formula, symmetry, case, functional, remark, result, measured
orthorhombic CrMo, Cmmm, superlattice with 1/1 periodicity, PBE, -, density of states within about 0.4 eV of the Fermi energy 0.809 states/eV per atom; direction-averaged Drude plasma frequency 7.531 eV; orientationally averaged ρλ figure of merit 5.798 10⁻¹⁶ Ω m², -
trigonal Co₂Ni₂CuPd, P3m1, superlattice with 1/1 periodicity, PET-OMat-S (machine-learned potential), -, heat of formation 0.1 eV/atom, -
Tl₂O, -, "sheet, 180°-twisted bilayer, Tl-on-Tl stacking", PBEsol, -, conduction band minimum below the vacuum level 4.3 eV, -
tetragonal PbZrO₃, P4mm, -, PBEsol, -, V/N 14 Å^3/atom, "PbZrO3 (Pbam): volume 14.27 Å³/atom (100 K, diffraction)"
BSb, -, "sheet, 180°-twisted bilayer, Sb-on-Sb stacking", rev-vdW-DF2, -, a 3.716 Å; mean nearest-neighbour distance 2.152 Å; out-of-plane distance between the outermost atoms 4.120 Å, -
tetragonal MnCuCdIn, P4mm, -, PBEsol, -, density ρ 8.833 g/cc; mean nearest-neighbour distance 2.759 Å; a 3.032 Å; c-axis length 7.068 Å; average distance d_avg from In to the 12 nearest atoms 2.864 Å, -
Ag, Fm-3m, -, PET-OMAD-S (machine-learned potential), -, V/N 17 Å^3/atom, volume 16.87 Å³/atom (diffraction)
tetragonal In₂NAs, P-4m2, -, optB88-vdW, -, V/N 22 Å^3/atom, -
orthorhombic VCrS₄, P222₁, superlattice with 2/2 periodicity, MACE-MPA-0 (machine-learned potential), -, V/N 24 Å^3/atom, -
BiSbTe₃, -, "sheet, 180°-twisted bilayer, Te-on-Te stacking", PBE+D3(BJ), -, a 4.288 Å; mean nearest-neighbour distance 3.051 Å; out-of-plane distance between the outermost atoms 18.77 Å; centre-to-centre interlayer spacing 11.27 Å, -
trigonal ordered Mg₀.₂₅Cd₀.₂₅Zn₀.₅S, P3m1, superlattice with 1/1 periodicity, LDA, -, V/N 21 Å^3/atom, -
hexagonal MnFe₂Co, P-6m2, -, MEAM (force field), -, V/N 12 Å^3/atom, -
HfSTe, -, sheet, LDA, -, ionization potential 5.5 eV, -
Mg6SSe5, Cm, -, PBE, -, effective mass of electrons 0.20 m₀, -
rhombohedral PbSnSSe, R3m, -, PBE, -, heat of formation -0.5 eV/atom, -
Pb2Sn2TeSSe2, P4/mmm, 2 + 2 superlattice, r²SCAN, -, heat of formation -0.5 eV/atom, -
tetragonal ordered In₀.₅Al₀.₂₅Ga₀.₂₅N, I-4, superlattice with 3/3 periodicity, PBE, -, calculated band gap Eg 0.8 eV, -
BiSbS₃, -, "sheet, 180°-twisted bilayer, S-on-S stacking", r2SCAN+D3(BJ), doubtful, conduction band minimum below the vacuum level 5.3 eV, -
WS2, -, sheet, LDA, -, calculated band gap Eg 2.0 eV, -
NaCl-type SrS, -, -, AM05, -, mh* (harmonic average over directions) 0.520 m₀, -
ordered In₀.₅Ga₀.₅S₀.₅Se₀.₅, -, sheet, r2SCAN+D3(BJ), doubtful, ionization potential 6.2 eV, -
Si, -, sheet, SCC-DFTB (tight binding), -, calculated band gap Eg 0.0 eV, -
trigonal MgSn₂Br₆, P-31m, -, HSE06@PBE, -, calculated band gap Eg 2.3 eV, -
Ba3SrBiSb, Imm2, 1 + 1 superlattice, r²SCAN, -, density of states within about 0.4 eV of the Fermi energy 0.445 states/eV per atom, -